Computed values

With r2SCAN+rVV10, we obtain for K$_{2}$SnAs$_{2}$ [Ibam] a formation energy of -0.5 eV/atom.

With DFT (r2SCAN), we obtain for Li5GeN3 [C2221] a formation energy of -0.6 eV/atom.

Calculations on LiB$_{2}$O$_{2}$N [I$\bar{4}$m2] with DFT (r2SCAN) yield a formation energy of -2.0 eV/atom.

With DFT (r2SCAN), we obtain for MgMnNi2 [Fm-3m] a formation energy of -0.2 eV/atom.

With DFT (r2SCAN), we obtain for Sc2HfAu4Al2 [Amm2] (no spin) a formation energy of -0.8 eV/atom.

Calculations on SrCaMnSb$_{2}$ [Cc] with DFT (r2SCAN) yield a formation energy of -0.9 eV/atom.

Calculations on NaGe [C2/c] with r2SCAN+rVV10 yield a formation energy of -0.2 eV/atom.

With DFT (r2SCAN), we obtain for B$_{2}$O$_{3}$ [C2] a formation energy of -2.5 eV/atom. Experiment gives B2O3 (phase not stated) a formation enthalpy of -1272.8 kJ/mol, or -2.6383 eV/atom (298 K, crystalline).

With DFT (r2SCAN), we obtain for corundum (Al$_{2}$O$_{3}$) (spin-paired calculation) a formation energy of -3.3 eV/atom. In experiments on Al2O3 (R-3c), the formation enthalpy is -1675 kJ/mol (298.15 K).

With DFT (r2SCAN), we obtain for wurtz-kesterite Cu$_{2}$ZnSiSe$_{4}$ a formation energy of -0.5 eV/atom.

Calculations on Li2Sc [P6/mmm] with DFT (PBE) yield a formation energy of 0.2 eV/atom.

Calculations on Fe$_{3}$Co$_{3}$Ge$_{2}$ [P$\bar{4}$m2] with r2SCAN+rVV10 yield a formation energy of -0.2 eV/atom.

With DFT (r2SCAN), we obtain for LiNiFeF$_{6}$ [P4$_{2}$nm] a formation energy of -2.6 eV/atom.

With DFT (r2SCAN), we obtain for KNbO$_{2}$ [R$\bar{3}$m] a formation energy of -2.3 eV/atom.

Calculations on Rb$_{2}$Ni$_{2}$F$_{9}$ [Cm] with r2SCAN+U yield a formation energy of -2.1 eV/atom.

With r2SCAN+rVV10, we obtain for Cs$_{2}$Si$_{2}$S$_{5}$ [C2] a formation energy of -1.1 eV/atom.

With hybrid DFT (HSE06), we obtain for Ca$_{2}$MgSi$_{2}$O$_{7}$ [P2$_{1}$/c] a formation energy of -3.1 eV/atom. Experimentally, Ca2MgSi2O7 (akermanite, P-421m) has a formation enthalpy of -3878.3 kJ/mol, or -3.3497 eV/atom (298.15 K).

With r2SCAN+D4, we obtain for BiAu$_{3}$S$_{3}$ [P6$_{3}$] a formation energy of 0.0 eV/atom.

Calculations on TaWMoN [P4/nmm] with DFT (PBE) yield a formation energy of -0.6 eV/atom.

Calculations on SrBiMn2O6 [P21/m] with r2SCAN+U yield a formation energy of -2.1 eV/atom.

With r2SCANh, we obtain for tetragonal AgTaO$_{3}$ a formation energy of -2.2 eV/atom.

Calculations on PdTl5Pb2 [I4/m] with DFT (r2SCAN) yield a formation energy of -0.1 eV/atom.

With DFT (r2SCAN), we obtain for Ra$_{2}$BaUO$_{6}$ [Fm$\bar{3}$m] a formation energy of -3.1 eV/atom.

With DFT (r2SCAN), we obtain for Rb$_{8}$Gd$_{2}$O$_{7}$ [P2$_{1}$/c] a formation energy of -1.9 eV/atom.

With DFT (r2SCAN), we obtain for Cu$_{3}$MnTe$_{2}$S$_{2}$ [Cmm2] a formation energy of -0.3 eV/atom.

Calculations on NbVO5 [P4/n] with DFT (r2SCAN) yield a formation energy of -2.7 eV/atom.

With r2SCAN+U, we obtain for Cr$_{2}$O$_{5}$ [P1] a formation energy of -1.6 eV/atom.

Calculations on wurtzite HgTe [P6$_{3}$mc] with DFT (r2SCAN) yield a formation energy of -0.2 eV/atom. Experiment gives HgTe (F-43m) a formation enthalpy of -33.9 kJ/mol (298 K).

Calculations on BaSrO$_{2}$ [I4$_{1}$/amd] with HSEsol yield a formation energy of -2.7 eV/atom.

Calculations on CoMn2F6 [P-1] with r2SCAN+U yield a formation energy of -2.7 eV/atom.

Calculations on Li$_{9}$Ge$_{2}$ [C2/m] with DFT (r2SCAN) yield a formation energy of -0.3 eV/atom.

Calculations on Mn$_{2}$(SO$_{4}$)$_{3}$ [P1] with r2SCAN+U yield a formation energy of -1.7 eV/atom. Experimentally, Mn2(SO4)3 (phase not stated) has a formation enthalpy of -666.9 kcal/mol, or -1.701 eV/atom (298 K).